First-principles data

At the PBE0 level, orthorhombic SiS2 (Ibam, orthorhombic) shows a theoretical minimum vertical band gap of 4.746 eV.
At the DFT (PBE) level, tetragonal Ba2ZrSnO6 (P4/mmm, tetragonal) shows a theoretical minimum vertical band gap of 2.518 eV. Experimentally, BaZr0.5Sn0.5O3 (alloy, Pm-3m) has a band gap of 4.2 eV (UV-vis diffuse reflectance at room temperature).
At the DFT (r2SCAN) level, monoclinic BaCaTi2O6 (Pm, monoclinic) (at 12 gigapascals) shows a theoretical minimum vertical band gap of 2.518 eV.
According to DFT (PBE), tetragonal ordered Mg0.4Cd0.6O (I-4m2, tetragonal) (at 12 gigapascals) has a theoretical minimum vertical band gap of 0.701 eV.
At the GW (G0W0 from PBE) level, monoclinic HfPtS4 (P2/m, monoclinic) shows a theoretical minimum vertical band gap of 1.494 eV.
According to GW (G0W0 from PBE), rhombohedral ordered Sc0.5Ga0.5N (R-3m, rhombohedral) has a theoretical minimum vertical band gap of 3.680 eV.
At the DFT (LDA) level, Sc2BiAlO6 (P-6m2) shows a theoretical minimum vertical band gap of 1.922 eV.
At the GW (G0W0 from PBE) level, trigonal GaAl2As3 (P3m1, trigonal) shows a theoretical minimum vertical band gap of 1.679 eV.
According to GW (G0W0 from PBE), RbKBrI (P4/mmm) has a theoretical minimum vertical band gap of 6.234 eV.
At the optB88-vdW level, Ga2B3As5 (R3m) shows a theoretical minimum vertical band gap of 0.273 eV.
At the HSE06@PBE level, tetragonal CaCdHg6S8 (P-42m, tetragonal) shows a theoretical minimum vertical band gap of 1.004 eV.
At the HSE06@PBE level, rock-salt LiCl (+2% (001) biaxial strain, out-of-plane dimension fixed) shows a theoretical minimum vertical band gap of 7.536 eV. When unstrained LiCl (NaCl structure, Fm-3m) is measured, the band gap is 9.4 eV.
At the HSE06@PBE level, β-PbO (Pbcm) (+6.75% shear strain between [001] and [100]) shows a theoretical minimum vertical band gap of 2.992 eV. In experiments on unstrained PbO (P4/nmm), the smallest direct gap is 2.84 eV (300 K, optical absorption).
According to DFT (LDA), a nanosheet of BiSbS3 (ε_biax = -0.8% in plane) has a theoretical minimum vertical band gap of 1.160 eV.
According to PBE+D3(BJ), orthorhombic Sb2Te3 (Pnma, orthorhombic) (+3% (100) biaxial strain, out-of-plane dimension fixed) has a theoretical minimum vertical band gap of 0.531 eV.
At the PBE0@PBE level, orthorhombic Sn3MgO4 (Amm2, orthorhombic) (+1.6% isotropic strain within the (001) plane) shows a theoretical minimum vertical band gap of 3.570 eV.
According to LAK, tetragonal YSc2N3 (I4/mmm, tetragonal) (+2.4% isotropic strain within the (001) plane) has a theoretical minimum vertical band gap of 0.989 eV.
According to HSE06@PBE, β-BiI ([100] axis strained by +3%, remaining dimensions unchanged) has a theoretical minimum vertical band gap of 1.029 eV. In experiments on BiI (C2/m), the band gap is 0.14 eV (ARPES on cleaved).
According to PBEsol0, YScAl2N4 (P2/m) has a theoretical minimum vertical band gap of 2.378 eV.
According to DFT (r2SCAN), a nanosheet of BiSbSeTe2 (+3% uniaxial strain along the shortest lattice vector) has a theoretical minimum vertical band gap of 1.108 eV.
According to B3PW91, zinc-blende InP (F-43m) has a theoretical minimum vertical band gap of 1.426 eV. In experiments on it, the band gap is 1.35 eV (cubic (-43m)).
At the HSE06+D3(BJ) level, a sheet of ScSbSe2Te shows a theoretical minimum vertical band gap of 1.044 eV.
According to B3LYP, cubic Rb3ScCl6 (Fm-3m, cubic) has a theoretical minimum vertical band gap of 5.983 eV.
At the mBJ level, tetragonal SrZrO3 (P4mm, tetragonal) shows a theoretical minimum vertical band gap of 4.764 eV.
At the DFT (PBEsol) level, Rb2GeSe3 (C2/m) (-1.5% biaxial strain in the (001) plane) shows a theoretical minimum vertical band gap of 1.488 eV.
At the PBE+D3(BJ) level, 2H-WSe2 (P63/mmc) (+1.6% uniaxial strain along [1-100], other dimensions held) shows a theoretical minimum vertical band gap of 1.472 eV. When unstrained WSe2 (P63/mmc) is measured, the smallest direct gap is 1.62 eV (300 K, piezoreflectance).
At the GW (G0W0 from PBE) level, 2H-CuInO2 (P63/mmc) shows a theoretical minimum vertical band gap of 1.630 eV.
According to DFT (r2SCAN), Sr2ZrSnO6 (I4/m) has a theoretical minimum vertical band gap of 4.836 eV.
According to HSE06@PBE, orthorhombic ordered Ge0.25Si0.75O2 (Cmmm, orthorhombic) has a theoretical minimum vertical band gap of 5.553 eV.
According to AM05, tetragonal Pb2HfZrO6 (P4/mmm, tetragonal) (at 8 gigapascals) has a theoretical minimum vertical band gap of 2.408 eV.
According to hybrid DFT (HSE06), YSc2InN4 (Pmm2) has a theoretical minimum vertical band gap of 1.820 eV.
At the WC level, hexagonal ZnS (P6_3/mmc, hexagonal) shows a theoretical minimum vertical band gap of 1.400 eV. Experiment gives ZnS (cubic, F-43m) a band gap of 3.68 eV (298 K).